Simulation summary

At the HSEsol level, Rb2CuSb (Cmcm) shows a calculated least direct gap of 1.85 eV, a calculated band gap with spin-orbit coupling of 1.79 eV, a density of 4.20 g/cm³ and an energy above competing phases of -15 meV/atom.
According to r2SCAN+rVV10, VNi8 (I4/mmm) has a largest atomic moment of 0.50 μB, a magnetisation of 0.35 T and a size of the spin polarisation at Fermi level of 64 %.
At the HSE06 level, CsTlHfO3 (P21/m) shows a calculated least direct gap of 3.28 eV, a density of 6.49 g/cm³ and an energy above competing phases of 25 meV/atom.
At the r2SCAN level, GdAlSi (I41md) shows a volume of 20.6 Å³ per atom.
At the PBE level, CeRe4B4 (P42/n) shows a net magnetic moment of 0.05 μB per atom.
According to r2SCAN, Cs2SnI6 double perovskite has a formation energy of -1.08 eV per atom.
At the r2SCAN+U level, LiCo6O7 (P1) shows a formation energy of -1.30 eV per atom.
When CsMnCl3 (R-3m) is measured, the volume is 27.94 Å³/atom (diffraction). At the r2SCAN+rVV10 level, CsMnCl3 (R-3m) shows a volume of 27.0 Å³ per atom.
At the r2SCAN level, Tl3FeO6 (Ia-3) shows a density of 9.30 g/cm³, an energy above competing phases of 59 meV/atom and a cohesive energy of 3.75 eV/atom.
At the r2SCANh level, RaAlSiH (P63mc) shows a calculated least direct gap of 1.30 eV and a density of 4.92 g/cm³.
According to a learned potential, on a structure that the potential relaxed and DFT didn't, LiFeSO5 (P-1) has a volume by a learned potential, on a structure that it relaxed and DFT didn't of 10.70 Å³ per atom, a formation energy by a learned potential, on a structure that it relaxed and DFT didn't of -1.817 eV per atom and an energy above rivals by a learned potential, on a structure that it relaxed and DFT didn't of 70 meV per atom.
Experimentally, BiI3 (R-3) has a volume of 42.23 Å³/atom (diffraction). According to r2SCAN+rVV10, rhombohedral BiI3 (R-3) has a volume of 42.9 Å³ per atom.